DFT results

| crystal | space group | method | result | measured |
|---|---|---|---|---|
| YF<sub>3</sub> | P6<sub>3</sub>/mmc | r2SCAN+rVV10 | enthalpy of formation -4.20 eV per atom | YF3 (Pnma): formation enthalpy = -1720 kJ/mol (298 K, thermochemical tables) |
| CaGdCu<sub>2</sub>Ge<sub>2</sub> | P-3m1 | r2SCAN | B<sub>0</sub> 74 GPa | - |
| La<sub>2</sub>MgPdO<sub>6</sub> | P2<sub>1</sub>/c | PBE | D<sub>calc</sub> 6.60 g/cm^3; decomposition energy (negative if stable) -45 meV atom⁻¹; cohesive energy (E<sub>coh</sub>) 5.68 eV per atom | - |
| Rb2Co3S4 | Ibam | a test of r2SCAN's magnetic order (no splitting calculated) | mean altermagnetic spin-splitting energy calculated with the HSE06 hybrid functional 0.000 eV | - |
| EuTaWO<sub>6</sub> | P4mm | r2SCAN | net spin moment 0.00 μB per atom | - |
| KMn<sub>3</sub>O<sub>6</sub> | Cmcm | PBE | D<sub>calc</sub> 3.42 g/cm^3; cohesive energy (E<sub>coh</sub>) 4.88 eV per atom | - |
| YNiSi<sub>2</sub> | Cmcm | PBEsol | D<sub>calc</sub> 5.34 g/cm^3; density of states at the Fermi energy 0.38 per eV per atom | - |
| CsClO<sub>4</sub>·H<sub>2</sub>O | C2 | r2SCAN+rVV10 | volume per atom 14.3 Å³/atom | - |